Simulation summary

Th2CN (space group R-3m) / the RPA on the volume (on r²SCAN's orbitals) / V_RPA: 18.24 Å³/atom
Be(OH)2 (space group P212121) / the RPA on the volume (on r²SCAN's orbitals) / V_RPA: 7.49 Å³/atom [observed: volume = 7.39 Å³/atom (245 K, diffraction)]
Zr2Ba3O7 (space group I4/mmm) / the RPA on the volume (on r²SCAN's orbitals) / V_RPA: 16.02 Å³/atom
γ-Ca2SiO4 (space group Pnma) / the RPA on the volume (on r²SCAN's orbitals) / V_RPA: 13.76 Å³/atom [observed: volume = 13.81 Å³/atom (diffraction)]
ordered MoTe0.5S1.5 (space group P3m1) / the RPA on the volume (on r²SCAN's orbitals) / V_RPA: 19.46 Å³/atom
Co5V (space group Cmmm) / the RPA on the volume (on r²SCAN's orbitals) / V_RPA: 10.87 Å³/atom
AgScGe (space group P-62m) / the RPA on the volume (on r²SCAN's orbitals) / V_RPA: 18.12 Å³/atom
KSbO2 (space group C2/c) / the RPA on the volume (on r²SCAN's orbitals) / V_RPA: 18.38 Å³/atom
Be15Cu2Zr2 (space group R-3m) / the RPA on the volume (on r²SCAN's orbitals) / V_RPA: 9.75 Å³/atom
ReNa5O6 (space group C2/m) / the RPA on the volume (on PBEsol's orbitals) / V_RPA: 11.91 Å³/atom [observed: volume = 10.83 Å³/atom (diffraction)]
CrB-type NiB / the RPA on the volume (on r²SCAN's orbitals) / V_RPA: 8.10 Å³/atom [observed: volume = 8.02 Å³/atom (diffraction)]
Mg3BN3 (space group P63/mmc) / the RPA on the volume (on r²SCAN's orbitals) / V_RPA: 12.38 Å³/atom [observed: volume = 12.46 Å³/atom (diffraction)]
BiCuSr (space group P63/mmc) / the RPA on the volume (on r²SCAN's orbitals) / V_RPA: 27.11 Å³/atom
GaMg2PN4 (space group Pmn21) / the RPA on the volume (on r²SCAN's orbitals) / V_RPA: 10.99 Å³/atom
O3-TiNaO2 / the RPA on the volume (on r²SCAN's orbitals) / V_RPA: 10.68 Å³/atom
β-Ag2Te (space group P21/c) / the RPA on the volume (on r²SCAN's orbitals) / V_RPA: 22.42 Å³/atom [observed: volume = 22.61 Å³/atom (diffraction)]